Calculated properties

Q: What does AK13 give for MgMoN2 (P63/mmc) (-3% biaxial strain in the (10-10) plane)?
A: The calculated smallest direct gap is 1.532 eV.

Q: What does GW (G0W0 from PBE) give for hexagonal CsBeAs (No. 187)?
A: The calculated smallest direct gap is 1.816 eV.

Measurements on GaSe (P63mc) find a band gap of 2.3 eV (film, 3 layers, 77 K, scanning tunnelling spectroscopy).
Q: What does SCAN give for 4H-gallium selenide (+1% uniaxial strain along [11-20])?
A: The calculated smallest direct gap is 1.269 eV.

Experiment gives BaO (NaCl type, Fm-3m) at ambient pressure a smallest direct gap of 3.98 eV (single crystal, 2 K, direct gap at X point).
Task: estimate the DFT-HSE06 result for rock-salt barium oxide (No. 225) (at 1 GPa).
Answer: calculated smallest direct gap 3.234 eV

Task: estimate the LDA (VWN) result for orthorhombic Rb2TlI3 (No. 71).
Answer: calculated smallest direct gap 3.269 eV

Task: estimate the DFT-HSE06 result for Li2InGaS4 (I-4).
Answer: calculated smallest direct gap 3.689 eV

Q: What does r2SCAN+D3(BJ)-ATM give for calcium titanate-type magnesium aluminate (+0.75% uniaxial strain along [100])?
A: The calculated smallest direct gap is 6.142 eV.

Task: estimate the HLE17 result for trigonal MgBePH (No. 156).
Answer: calculated smallest direct gap 3.276 eV

Q: What does mBEEF give for tetragonal BeCdO2 (No. 122) (at 3 GPa)?
A: The calculated smallest direct gap is 2.143 eV.

Q: What does DFT-HSE06 give for PbGe5Si2 (Pmm2) (remark: doubtful)?
A: The calculated smallest direct gap is 0.402 eV.

Q: What does rVV10 give for AlAsGeSe (P3m1) (on the lattice of AlAsSiSe)?
A: The calculated smallest direct gap is 0.763 eV.

Task: estimate the evGW@r2SCAN result for monoclinic ScSeF (No. 12).
Answer: calculated smallest direct gap 4.010 eV

Task: estimate the DFT-HSE06 result for tetragonal Ba2RuN2 (No. 139).
Answer: calculated smallest direct gap 0.345 eV

Task: estimate the PBE0-1/3+SOC result for trigonal In2GaPSb2 (No. 156) (on the lattice of In2GaAsSb2) (remark: doubtful: a control may not isolate what it is meant to, or may not be quite as described).
Answer: calculated smallest direct gap 0.544 eV

Q: What does DFT (LDA) give for orthorhombic Sr3ZnO4 (No. 65)?
A: The calculated smallest direct gap is 2.047 eV.

Q: What does r2SCAN0 give for orthorhombic ordered Ga0.8Al0.2P (No. 44)?
A: The calculated smallest direct gap is 3.212 eV.